rVV10 gives glaserite-type K3NaSe2O8 (+3% uniaxial strain along [1-100]) (remark: doubtful) a reciprocal of the direction-averaged inverse hole effective mass of 4.071 m₀.
rSCAN predicts that Pb2Zn2SeSTe2 in P3m1, No. 156 (remark: doubtful: the cell isn't fully relaxed) has an enthalpy of formation of -0.5 eV atom⁻¹.
PBE gives In4SiGe3O14 in R-3m, No. 166 a cell volume per atom of 11 Å^3/atom.
rev-vdW-DF2 gives orthorhombic GeS in Pnma, No. 62 (-1% uniaxial strain along [001]) a maximum first-shell bond length around germanium of 2.471 Å and an average lateral strain of 0.276 %.
MACE-MPA-0 (machine-learned potential) predicts that GaB2As2P in Amm2, No. 38 (remark: doubtful: it includes the strain energy of another functional's geometry) has an enthalpy of formation of 0.3 eV atom⁻¹.
PBE predicts that NbMoN2 in P3m1 (at 4 GPa) has a dilatation ΔV/V of -1.777 %.
PET-OMAD-S (machine-learned potential) gives ordered NiSi0.25Ge0.75 in Pm, No. 6 (at 1.5 GPa) a cell volume per atom of 13 Å^3/atom.
PBE gives Mn3CoNi4 in Cmmm, No. 65 (-1.6% biaxial strain in the (001) plane) (remark: doubtful) a near-Fermi-level density of states (DOS, window half-width ≈ 0.2 eV) of 0.891 states/eV per atom, a spin polarization near the Fermi level of -32.62 % and an E_strained − E_unstrained of 5.882 meV per atom.
PBE0@PBE gives ordered W0.5Mo0.5O3 in P2_1/m, No. 11 (+2% biaxial strain in the (001) plane) a calculated direct band gap of 4.604 eV.
PBEsol gives NiCu3 in Pm-3m, No. 221 a cell volume per atom of 11 Å^3/atom.
PBE predicts that InTaC2 in P63mc has a CBM effective mass of 0.81 m₀.
As measured, unstrained AuBr (P42/ncm) has a volume of 28.02 Å³/atom (diffraction). PBE+D3(BJ) predicts that AuBr in P4_2/ncm, No. 138 (+2% uniaxial strain along [100]) has a cell volume per atom of 27 Å^3/atom.
PBEsol gives Mn3Fe3SnGe in P-6m2, No. 187 (at 2.5 GPa) a dilatation ΔV/V of -1.364 %.
LDA gives Pb4SSe2Te in Pm, No. 6 a CBM effective mass of 0.34 m₀.
MACE-MPA-0 (machine-learned potential) gives CrMoO6 in P4mm (remark: without LO-TO splitting) an ω_max(Γ) of 1012 cm⁻¹.
WC predicts that a 2D form of CoCl2 (+4% uniaxial strain along a shortest lattice vector) has a maximum spin magnetic moment on a single atom of 2.484 Bohr magnetons.
PET-OMAD-S (machine-learned potential) predicts that Ge3S2Se in P-3m1 has a B0 of 69 GPa.
PBE+D3(BJ) predicts that Al4TeSe2S in P3m1, No. 156 has a CBM effective mass of 0.45 m₀.
PBEsol predicts that LiLaIn6 in P4/mmm, No. 123 (+3% uniaxial strain along [110]) has a near-Fermi-level density of states (DOS, window half-width ≈ 0.2 eV) of 0.481 states/eV per atom.
r2SCAN gives Ta3Si5 in P4/mmm, No. 123 an enthalpy of formation of 0.2 eV atom⁻¹.
vdW-DF-C09 gives Cu2PdH2 in I4/mmm, No. 139 a near-Fermi-level density of states (DOS, window half-width ≈ 0.2 eV) of 0.222 states/eV per atom.
PBE+D3 gives Bi4Sn in I4/mmm, No. 139 (remark: without LO-TO splitting) an ω_max(Γ) of 74 cm⁻¹.
As measured, KO3Cl (P21/m) has a volume of 17.05 Å³/atom (diffraction). PBEsol gives monoclinic KO3Cl a cell volume per atom of 17 Å^3/atom.
MEAM (force field) gives PdCu5 in C2/m, No. 12 (+1.6% biaxial strain in the (010) plane) a cell volume per atom of 12 Å^3/atom.
r2SCAN gives SiPN3 in Amm2 an enthalpy of formation of -0.8 eV atom⁻¹.
PBEsol gives Ba2ZrTiO6 in Pmm2, No. 25 (at 3 GPa) a cell volume per atom of 14 Å^3/atom.
LDA predicts that Ge9C in R3m, No. 160 has an enthalpy of formation of 0.3 eV atom⁻¹.
Experiment gives Pt3Fe (Pm-3m) a formation enthalpy of -82.78 kJ/mol (high-temperature direct synthesis calorimetry). PBEsol predicts that Pt3Fe in P4/mmm (remark: doubtful: it includes the strain energy of another functional's geometry) has an enthalpy of formation of -0.2 eV atom⁻¹.
PBE+D3(BJ) predicts that Ag2VF6 in P-3m1 has an enthalpy of formation of -1.9 eV atom⁻¹.
PBE+D3(BJ) gives InGaAl2Se6 in Pm (+4.5% shear strain between [001] and [010]) a calculated electronic band gap of 0.9 eV.
r2SCAN gives Ti3Mn in Pm-3m, No. 221 (remark: doubtful) a magnetization M of 0.1 μB/atom.
As measured, Ru (A3, P63/mmc) has a Debye temperature of 580 K. As measured, Ru (P63/mmc) has a longitudinal speed of sound of 6.534 km/s (298 K). As measured, Ru (hcp, P63/mmc) has a Poisson's ratio of 0.25 and a transverse speed of sound of 3740 m/s. PBE gives Ru in Fm-3m, No. 225 a second-order elastic constant C44 of 249.9 GPa, a Poisson's ratio (Hill) of 0.244, an aggregate compressional wave velocity VP of 6.804 km/s, a transverse acoustic velocity vT in polycrystalline form of 3.957 km/s and a θD from elastic constants of 544.5 K.